Calculated properties

Q: What does PET-OMat-S (machine-learned potential) give for Pb₂CGe in P4̄m2 (remark: without LO-TO splitting)?
A: The highest zone-center phonon frequency is 415 cm-1.

Task: estimate the DFT (PBE) result for Zn₂CdMgS₄ in P3m1.
Answer: volume 22.4 Å³/atom

Q: What does GFN1-xTB (tight binding) give for Ti₅HfN₆ in P1̄ (+1.2% biaxial strain in the (100) plane)?
A: The volume is 9.4 Å³/atom.

Task: estimate the r2SCAN meta-GGA result for Na₂ClF in P4/mmm.
Answer: density 2.336 g/cm³, mean distance to the nearest neighbour 2.600 Å, lattice constant a 3.705 Å, lattice constant c 5.200 Å and mean distance from the Na site to its 6 nearest neighbours 2.613 Å

Task: estimate the DFT (PBEsol) result for Al₆P₅As in P3m1 (at 3 GPa).
Answer: lattice constant a 3.848 Å, lattice constant c 18.84 Å, density 2.691 g/cm³, mean distance to the nearest neighbour 2.347 Å, shortest distance from P to its first shell of neighbours 2.341 Å and longest distance from P to its first shell of neighbours 2.351 Å

Task: estimate the DFT (PBEsol) result for Sn₂SbTaO₆ in Pmm2.
Answer: density of states within about 0.2 eV of the Fermi level 0.230 states/eV per atom

Task: estimate the MS2 result for Zn₂CdMg₃Se₆ in P3m1 (remark: doubtful: it includes the strain energy of another functional's geometry).
Answer: formation energy -0.97 eV/atom

Task: estimate the DFT (PBEsol) result for anatase TiO2 in I41/amd (+2% uniaxial strain along [110]) (remark: without LO-TO splitting).
Answer: highest zone-center phonon frequency 615 cm-1
As measured, unstrained TiO2 (anatase, I41/amd) has a highest zone-centre phonon of 639 cm⁻¹ (powder, Raman).

Q: What does HSE06@PBE give for Zn₃CdO₄ in P3m1 (+1.5% biaxial strain in the (0001) plane)?
A: The calculated smallest direct gap is 1.744 eV.
As measured, Zn3CdO4 (alloy, P63mc) has a band gap of 2.46 eV (film, near-band-edge luminescence).

Task: estimate the PBEsol0 result for Al₂AsSb in P4̄m2 (+2% biaxial strain in the (001) plane).
Answer: calculated band gap 1.88 eV

Task: estimate the PBE+D3(BJ) result for MoTiS₄ in P6̄m2 (+0.75% uniaxial strain along [1-100]).
Answer: lattice constant a 3.236 Å, lattice constant c 11.84 Å, density 4.229 g/cm³, mean distance to the nearest neighbour 2.410 Å, shortest distance from Ti to its first shell of neighbours 2.408 Å and longest distance from Ti to its first shell of neighbours 2.409 Å

Task: estimate the PET-OMAD-S (machine-learned potential) result for gallium(II) sulfide in P6₃mc (remark: doubtful: it includes the strain energy of another functional's geometry).
Answer: formation energy -0.66 eV/atom
Measurements on GaS (P63/mmc) find a formation enthalpy of -46.4 kcal/mol (298 K, combustion calorimetry).

Task: estimate the r2SCAN+D3(BJ) result for PtZrS₂Se₂ in Pm.
Answer: formation energy -1.02 eV/atom

Q: What does DFT (PBEsol) give for ZnCd₂F₆ in P3̄m1?
A: The lowest optical phonon at the zone centre (negative if imaginary) is 43.59 cm⁻¹, the mean electronic relative permittivity is 2.900, the long-wavelength refractive index (mean over directions) is 1.703 and the birefringence (extraordinary less ordinary index) is 0.007.

Task: estimate the DFT (PBEsol) result for Ni₃Co₂Fe₅ in P2/m (-1% uniaxial strain along [010]).
Answer: net magnetic moment 1.72 μB/atom

Q: What does r2SCAN meta-GGA give for Ba2YTaO6 in Fm-3m (at 2.5 GPa)?
A: The lattice constant a is 8.414 Å, the density is 7.143 g/cm³, the mean distance to the nearest neighbour is 2.208 Å and the mean distance from the Ta site to its 6 nearest neighbours is 1.986 Å.
Measurements on Ba2YTaO6 (Fm-3m) at ambient pressure find a = 8.42 Å (laboratory powder X-ray diffraction).